Crystal  Symmetry  System  Method  Compression modulus [GPa]  observed
Ba4ICl7  Pm  -  DFT (LDA)  41  -
Cd2Hf  Fd-3m  keeping the HfZn2 lattice  DFT-PBEsol  310  -
ZrHfCo4Si4  Cmmm  -  PET-OMat-S (machine-learned potential)  180  -
Ga2InScSe6  P-3m1  -  SevenNet-l3i5 (machine-learned potential)  23  -
Mo  Im-3m  -  DFT-PBE  257  bulk modulus = 261 GPa (fiber)
Al4NP2As  R3m  -  DFT-PBE  86  -
MoV3Ti4N4  Pmm2  -  PET-MAD-S 1.6 (machine-learned potential)  199  -
TaAlO4  Cmmm  -  DFT-PBE  211  -
PdScSb  F-43m  keeping the ScNiSb lattice  PET-OMAD-S (machine-learned potential)  185  -
Zn2SSe  Cm  -  DFT-PBEsol  72  -
TiZn  Pm-3m  on the lattice of MnZn  DFT (LDA)  275  -
AlGaAs2  Pmn2_1  -  GFN1-xTB (tight binding)  62  -
TiSiTaC3  C222_1  -  PET-OMAD-S (machine-learned potential)  193  -
IrNi  Fd-3m  -  MACE-MPA-0 (machine-learned potential)  290  -
CuAgY2Cl8  P-4  -  SevenNet-l3i5 (machine-learned potential)  9  -
Zr2LaKO6  P4/mmm  -  DFT-PBE  155  -
InB3Sb4  P-43m  -  r²SCAN+D4  81  -
TiSrO3  Pm-3m  keeping the SrFeO3 lattice  SevenNet-0 (machine-learned potential)  185  unstrained TiSrO3 (Pm-3m): bulk modulus = 179 GPa
GaP  Pa-3  -  RPBE  68  GaP (zincblende, F-43m): bulk modulus = 90 GPa (300 K)
Pb4S2SeTe  R3m  -  MACE-MPA-0 (machine-learned potential)  44  -
Re3W  P4/mmm  -  DFT-PBE  351  -
cubic TiS2  -  -  PET-MAD-S 1.6 (machine-learned potential)  52  TiS2 (P-3m1): bulk modulus = 45.9 GPa (by x-ray diffraction under pressure)
WHfN2  P-6m2  -  PET-OMat-S (machine-learned potential)  307  -
Ta2CAl  R-3m  -  PET-MAD-S 1.6 (machine-learned potential)  158  Ta2CAl (MAX 211): bulk modulus = 251 GPa (anvil cell compression)